PBE run on GaVC2 (space group P3m1), -2.25% uniaxial strain along [0001], other dimensions held finished: conduction-band effective mass = 9.11 mₑ
mBJ run on rhombohedral yttrium oxyfluoride (space group #166), +2.4% equibiaxial strain in (0001) (remark: doubtful: the result may have an error that comes from the set-up or the analysis) finished: conduction-band effective mass = 1.44 mₑ
PBEsol run on α-lithium metaborate finished: conduction-band effective mass = 0.63 mₑ
PBEsol run on B2PN (space group #115) (remark: doubtful: the gap is so narrow that the bands may be inverted) finished: conduction-band effective mass = 0.23 mₑ
PBE run on In2GeSiO7 (space group #8), +3% equibiaxial strain in (001) finished: conduction-band effective mass = 0.27 mₑ
LDA run on BaSrHfZrO6 (space group P2/m), at 8 GPa finished: conduction-band effective mass = 0.48 mₑ
r2SCAN run on ordered Sn1.5Si1.5N4 (space group #6), +1.2% equibiaxial strain in (010) finished: conduction-band effective mass = 0.30 mₑ
RPBE run on Ga6AlP3As4 (space group #160) finished: conduction-band effective mass = 0.20 mₑ
r2SCAN run on Ge5Si (space group Imm2) (remark: doubtful) finished: conduction-band effective mass = 0.13 mₑ
PBEsol run on NiH2O2, two-dimensional crystal finished: conduction-band effective mass = 0.71 mₑ
LDA run on Zn3InGaO6 (space group R3m) finished: conduction-band effective mass = 0.16 mₑ; vs experimental value: Zn3InGaO6 (R-3m): electron mass 0.2 m_e (Seebeck coefficient against carrier density)
mBJ run on ordered AlP0.5As0.5 (space group #156) finished: conduction-band effective mass = 0.35 mₑ
PBE run on Pb2ZrTiO6 (PZT 50/50) (space group #225) finished: conduction-band effective mass = 0.74 mₑ
PBE run on ordered Hf0.5Ti0.5O2 (space group #31), at 5 GPa (remark: doubtful) finished: conduction-band effective mass = 1.52 mₑ
PW91 run on TlAlH4 (space group #140), +4.5% equibiaxial strain in (001) (remark: doubtful: the gap is so narrow that the bands may be inverted) finished: conduction-band effective mass = 0.29 mₑ
PBEsol run on CdInGaSe4 (space group I-4) finished: conduction-band effective mass = 0.11 mₑ
rev-vdW-DF2 run on ordered Hf0.5Zr0.5O2 (space group #115), at 2 GPa finished: conduction-band effective mass = 0.87 mₑ
r2SCAN run on ordered Mg0.2Zn0.8O (space group #160), at 5 GPa finished: conduction-band effective mass = 0.23 mₑ
GLLB-SC run on WMoS2Se2 (space group #156), +1% strain applied along the [11-20] axis (remark: doubtful) finished: conduction-band effective mass = 0.55 mₑ
r2SCAN run on SnZnO2 (space group #99) finished: conduction-band effective mass = 0.50 mₑ
vdW-DF-cx run on CsGeClI2 (space group #25) finished: conduction-band effective mass = 0.12 mₑ
vdW-DF-C09 run on K2MgTiO4 (space group #25) (remark: doubtful) finished: conduction-band effective mass = 1.40 mₑ
PBEsol run on LaLu3O6 (space group #156) finished: conduction-band effective mass = 1.57 mₑ
LDA run on MgLa2TiO6 (space group P21/c) finished: conduction-band effective mass = 2.08 mₑ
r2SCAN run on In8P3As5 (space group Pm) finished: conduction-band effective mass = 0.03 mₑ
r2SCAN+rVV10 run on α-PbO2-type GeO2 (space group Pbcn) finished: conduction-band effective mass = 0.24 mₑ
r2SCAN run on CsLaZr2O6 (space group #38) (remark: doubtful) finished: conduction-band effective mass = 0.69 mₑ
optB88-vdW run on smithsonite (zinc carbonate), at 20 GPa finished: conduction-band effective mass = 0.79 mₑ
r2SCAN+rVV10 run on ordered Zr0.6Ti0.4O2 (space group #139) finished: conduction-band effective mass = 2.10 mₑ
GFN1-xTB (tight binding) run on AlB5N6 (space group R32), -1.6% uniaxial strain along [11-20] (remark: doubtful: it relaxed to a cell whose proportions differ from the given one's by over 8%) finished: conduction-band effective mass = 1.12 mₑ
vdW-DF run on LiNbO3-type lithium tantalate finished: conduction-band effective mass = 1.24 mₑ
PBE run on YLuSe2F2 (space group R-3m), +1.6% biaxial strain in the (0001) plane finished: conduction-band effective mass = 0.54 mₑ